First-principles data

PBEsol gives CaAl2Te4 [I422] an orientationally averaged effective hole mass (harmonic average) of 0.273 m0, a VRH shear modulus G of 16.31 GPa, an E_VRH of 41.58 GPa, an elastic stiffness c11 of 38.66 GPa and an elastic stiffness c12 of 26.41 GPa.

PET-OMAD-S (machine-learned potential) predicts that In2Si2O7 [C2/m] (-2.4% uniaxial strain along [010]) has a volume per atom of 11.9 Å3/atom. Experimentally, unstrained In2Si2O7 (C2/m) has a volume of 11.89 Å³/atom (300 K, diffraction).

HSE06+D3(BJ) gives Si3GeS4Se4 [P1] a ΔHf of -0.60 eV atom⁻¹.

PBEsol gives Ti3Cu4Sn2 [P-62m] a lowest ω_opt(Γ) (< 0 if imaginary) of 51.27 cm-1.

PBEsol gives CaLaPt4 [F-43m] (remark: without LO-TO splitting) a highest optical phonon frequency at Γ of 217 cm-1.

SCAN+rVV10 predicts that PtRh2Zn [Cmmm] (remark: doubtful: it includes the strain energy of another functional's geometry) has a ΔHf of -0.24 eV atom⁻¹.

HSE06 gives CrAg3Se4 [P-43m] (remark: doubtful: the cell isn't fully relaxed) a volume per atom of 31.5 Å3/atom.

HSE06+D3(BJ) gives TiSn3S4Se4 [P3m1] a computed minimum direct band gap of 0.964 eV.

PBEsol predicts that Sr4Bi2O [I4/mmm] has a volume per atom of 30.8 Å3/atom.

r2SCAN predicts that GaAl2BN4 [Pm] has an electron effective mass of 0.41 m0.

r2SCAN predicts that Ba2Rh2Si5Ge [Amm2] has a ΔHf of -0.56 eV atom⁻¹.

r2SCAN predicts that KBe2BO3F2 [R32] has a lowest ω_opt(Γ) (< 0 if imaginary) of 81.53 cm-1, a mean electronic dielectric constant ε∞ of 2.147, a direction-averaged n(0) of 1.465 and a birefringence Δn (ne − no) of -0.080. Experiment gives KBe2BO3F2 (R32) a refractive index of 1.41 (at 400 nm, along c) and a size of the birefringence of 0.08 (single crystal, at 200 nm).

optB86b-vdW predicts that ZrRh2Cu [Fm-3m] has a volume per atom of 15.1 Å3/atom.

AM05 gives PdAl [P2_13] (shear strain of +2.25% between the [110] and [001] directions) an electronic DOS in a window of about ±0.2 eV centered on the Fermi energy of 0.264 states/eV per atom, a strain-induced change in total energy of 1.631 meV atom⁻¹ and a shear stress σs of 1.654 GPa.

PBEsol predicts that V5Cu [Cmmm] has a volume per atom of 12.7 Å3/atom.

r2SCAN predicts that In4Al3Sb3As4 [R3m] has a lowest ω_opt(Γ) (< 0 if imaginary) of 25.52 cm-1.

optB88-vdW predicts that hcp iridium [P6_3/mmc] (+2.4% (11-20) biaxial strain) (remark: without LO-TO splitting) has a highest optical phonon frequency at Γ of 164 cm-1.

GLLB-SC gives wurtzite gallium mononitride (ε_biax = +2% in the (10-10) plane, all other strains zero) a computed minimum direct band gap of 2.691 eV. In experiments on unstrained GaN (2H, P63mc), the band gap is 3.39 eV (300 K).

HSE06 predicts that Rb2HfBr4I2 [C2/m] (-1.2% strain applied along the [010] axis) has a computed energy gap of 3.86 eV.

r2SCAN+D4 gives SrLa2AlC [P4/mmm] a ΔHf of -0.12 eV atom⁻¹.

r2SCAN+D3(BJ)-ATM gives Hf3ZrO8 [P1] a mean electronic dielectric constant ε∞ of 4.787 and a direction-averaged n(0) of 2.188.

r2SCAN+rVV10 gives MnGa [Pm-3m] a computed energy gap of 0.00 eV.

SevenNet-l3i5 (machine-learned potential) predicts that Ti3RuCN3 [Pmm2] has a lowest ω_opt(Γ) (< 0 if imaginary) of 47.72 cm-1.

r2SCAN gives Ti2TaVC4 [P2/m] a λep of 0.653 and an electron mean free path at 300 K of 3.640 nm.

PET-MAD-S 1.6 (machine-learned potential) predicts that Ti4Al3 [P6/mmm] has a ΔHf of -0.39 eV atom⁻¹.

mBEEF predicts that Mg2Sc6C [Fm-3m] has an electronic DOS in a window of about ±0.2 eV centered on the Fermi energy of 0.988 states/eV per atom.

PBEsol gives MgScAuPt [P4mm] a computed energy gap of 0.00 eV.

LDA predicts that AgRuAu2 [I-4m2] has a ΔHf of 0.43 eV atom⁻¹.

r2SCAN predicts that BaCdIn3 [I-4m2] has an electronic DOS in a window of about ±0.2 eV centered on the Fermi energy of 0.310 states/eV per atom, a VRH shear modulus G of 21.62 GPa, an E_VRH of 55.17 GPa, an elastic stiffness c11 of 66.14 GPa, an elastic stiffness c12 of 22.94 GPa and an elastic stiffness c13 of 29.77 GPa.

LDA predicts that Zr3SnO [Pm-3m] has an electronic DOS in a window of about ±0.2 eV centered on the Fermi energy of 1.441 states/eV per atom.

PET-OMat-S (machine-learned potential) predicts that Ga2Al5As5P2 [R3m] has a bulk elastic modulus of 69 GPa.

SevenNet-l3i5 (machine-learned potential) predicts that Au4GeBi2S [I4/mmm] has a volume per atom of 22.5 Å3/atom.